DFT results

formula; space group; experiment; method; isotropic shear modulus [GPa]; isotropic Young's modulus [GPa]; isotropic Poisson's ratio; elastic constant C11 [GPa]; elastic constant C12 [GPa]; elastic constant C13 [GPa]
wurtzite zinc monoxide; No. 186; shear modulus 45.5 GPa (single crystal, 298 K), Young's modulus 123.5 GPa (ceramic, pore-free), Poisson's ratio 0.35, C11 209.7 GPa (single crystal, 300 K), C12 121.1 GPa (single crystal), C13 105.1 GPa (zincite, single crystal, 298 K); GGA-PBE; 41.8; 113; 0.354; 189; 107; 92.8